Calculated properties

alpha-cristobalite SiO2 in P41212 by GGA-PBE (remark: without LO-TO splitting) → ω_max(Γ) 1173 cm^-1; vs experiment: highest zone-centre phonon 1196 cm⁻¹ (powder, infrared spectroscopy)
ZrSeS in P213 by GGA-PBEsol → heat of formation -1.2 eV per atom
rhombohedral calcium nitride chloride (Ca₂NCl) in No. 166, -1% uniaxial deformation along [0001] by PBE+D3(BJ) → elastic strain energy 0.612 meV per atom, tension-positive uniaxial stress -1.062 GPa
trigonal HgTiNSb in No. 156 by SevenNet-0 (machine-learned potential) → volume per atom 23 Å³/atom
tetragonal ordered Si₀.₅Sn₀.₅ in No. 119 by LDA → volume per atom 21 Å³/atom
CuAu-ordered GaAlN2 in P-4m2, +3% uniaxial strain along [001], other dimensions held by GGA-PBE → average nearest-neighbor distance 1.942 Å, minimum first-shell distance around Ga 1.989 Å, largest Ga–ligand distance in the first coordination shell 1.989 Å
ordered W₀.₅Mo₀.₅S₂, atomically thin sheet, strained +0.75% along both in-plane axes by Stillinger-Weber (force field) → elastic strain energy 1.431 meV per atom, average in-plane stress σ2D (+ tensile, − compressive) 1.056 N/m
Mn3Co2O5 in R-3m, -0.75% biaxial strain in the (11-20) plane by CHGNet 0.3.0 (machine-learned potential) → volume per atom 11 Å³/atom
monoclinic Ge₂Sn₂S₃Se in No. 6 by rev-vdW-DF2 (remark: doubtful: it includes the strain energy of another functional's geometry) → heat of formation -0.4 eV per atom
Na4Mn4PAs3 in Pmm2, spins ferromagnetic by r²SCAN (remark: doubtful: it includes the strain energy of another functional's geometry) → heat of formation -0.4 eV per atom
trigonal InGa₅SbAs₅ in No. 156, (0001) biaxial strain, ε = -1% by r²SCAN → volume per atom 24 Å³/atom
LiGaS2 in R3m by GGA-PBEsol → calculated minimum direct band gap 0.728 eV; vs experiment: LiGaS2 (Pna21): band gap 4.15 eV
β-V2N in P-31m, -0.5% uniaxial strain along [11-20] by GFN1-xTB (tight binding) → volume per atom 10 Å³/atom
MgCdS2 in R3m, +1% biaxial strain in the (0001) plane by PET-OMat-S (machine-learned potential) → volume per atom 25 Å³/atom
monoclinic Mg₄CdZnO₆ in No. 10 by LDA → heat of formation -2.5 eV per atom
hexagonal Na₈InHg₃Pb₄ in No. 187, (0001) biaxial strain, ε = +1.5% by LDA → electronic DOS in a window of about ±0.4 eV centered on the Fermi energy 0.254 states/eV per atom, elastic strain energy 2.887 meV per atom, mean in-plane stress σ∥ (positive = tensile) 1.220 GPa
KMoS2 in P-1 by GGA-PBE (remark: doubtful: it includes the strain energy of another functional's geometry) → heat of formation -0.9 eV per atom
orthorhombic KMnVO₄ in No. 62 by PBE+U → magnetization M 0.0 μB/atom
Mo5RuAl2 in P-4m2, +1.6% biaxial strain in the (110) plane by SevenNet-0 (machine-learned potential) → volume per atom 15 Å³/atom
monoclinic Ba₈NBi₄F in No. 12, -0.5% uniaxial deformation along [001] by LDA → unit cell dimension a 18.94 Å, cell parameter along the b axis 5.285 Å, c 10.46 Å, mass per unit volume 6.493 g/cm^3, average nearest-neighbor distance 2.987 Å, minimum first-shell distance around Bi 3.389 Å
rhombohedral GaAlO₃ in No. 155, ordered R32 structure with 12% unlike-atom pairs by LDA → calculated band gap Eg 4.0 eV; vs experiment: GaAlO3 (alloy, R-3c): band gap 6.45 eV (film, XPS energy-loss onset)
rhombohedral ordered RuGe₀.₂₅Si₀.₇₅ in No. 146, +1.2% uniaxial deformation along [0001] by PET-OMat-S (machine-learned potential) → elastic strain energy 1.622 meV per atom, tension-positive uniaxial stress 3.190 GPa
tetragonal ordered Mg₀.₄Zn₀.₆O in No. 119, +1.5% uniaxial deformation along [001] by rigid-ion Morse (force field) → volume per atom 12 Å³/atom
trigonal Zr₂Si₆C₅Ge₃ in No. 156 by LDA → electronic DOS in a window of about ±0.4 eV centered on the Fermi energy 0.247 states/eV per atom